Simulation summary

With r²SCAN, we obtain for Ba4Sc3O10 (space group I4/mmm) a mean atomic volume of 15 Å3/atom.

With PBE0, we obtain for CaO (space group Pm-3m, cubic) a mean atomic volume of 12 Å3/atom. As measured, CaO (Fm-3m) has a volume of 13.97 Å³/atom (293 K, diffraction).

With r²SCAN, we obtain for Ba2Ru7O18 (space group P-1) a mean atomic volume of 12 Å3/atom.

Calculations on Ag2NiF6 (space group P2_1/c, monoclinic) with r²SCAN yield a mean atomic volume of 13 Å3/atom.

Calculations on KSbO3 (space group R-3) with HSE06+D3 yield a mean atomic volume of 15 Å3/atom. In the lab, it shows a volume of 15.11 Å³/atom (diffraction).

With r²SCAN, we obtain for Cr3Ge (space group Pm-3n) a mean atomic volume of 13 Å3/atom.

With r²SCAN, we obtain for ScNb3O9 (space group P2_1/m, monoclinic) a mean atomic volume of 12 Å3/atom.

Calculations on SrGa2S4 (space group Cccm, orthorhombic) with r²SCAN yield a mean atomic volume of 24 Å3/atom.

Calculations on moganite (SiO2) with r²SCAN yield a mean atomic volume of 13 Å3/atom. When it is measured, the volume is 12.67 Å³/atom (298 K, diffraction).

Calculations on Ti2TaAlC2 (space group P63/mmc) with r²SCAN+rVV10 yield a mean atomic volume of 13 Å3/atom.

Calculations on Ag2PtF6 (space group P-31m) with r²SCAN yield a mean atomic volume of 15 Å3/atom.

Calculations on Ca5As3 (space group P63/mcm) with r²SCAN+rVV10 yield a mean atomic volume of 26 Å3/atom.

With r²SCAN+D4, we obtain for TiTe5 (space group Cmcm, orthorhombic) a mean atomic volume of 32 Å3/atom.

With r²SCAN+rVV10, we obtain for Ca3Ir2Sn2 (space group Pbcm) a mean atomic volume of 24 Å3/atom.

Calculations on Sc6CoRu5 (space group Immm) with r²SCAN yield a mean atomic volume of 16 Å3/atom.

Calculations on ZnTe (space group F-43m, cubic) with HSE yield a mean atomic volume of 29 Å3/atom. In experiments on it, the volume is 28.22 Å³/atom (diffraction).

Calculations on Mn3Fe8Si5 (space group Pm-3m, cubic) with r²SCAN yield a mean atomic volume of 11 Å3/atom.

Calculations on Ni3Sb (space group Pmmn, orthorhombic) with revTPSS yield a mean atomic volume of 12 Å3/atom. In the lab, it shows a volume of 13.02 Å³/atom (diffraction).

Calculations on Cd2OS (space group I-42d, tetragonal) with r²SCAN yield a mean atomic volume of 20 Å3/atom.

With r²SCAN, we obtain for LiScGeO4 (space group Pnma) a mean atomic volume of 11 Å3/atom.

Calculations on Ag2HgSnSe2S2 (space group C2, monoclinic) with r²SCAN+rVV10 yield a mean atomic volume of 26 Å3/atom.

Calculations on Ca2PdGa7 (space group P-4m2, tetragonal) with GGA-PBEsol yield a mean atomic volume of 19 Å3/atom.

With r²SCAN, we obtain for Ni4Ge3Si (space group P21/m) a mean atomic volume of 13 Å3/atom.

Calculations on SrMg3GeN4 (space group Cm, monoclinic) with r²SCAN yield a mean atomic volume of 13 Å3/atom.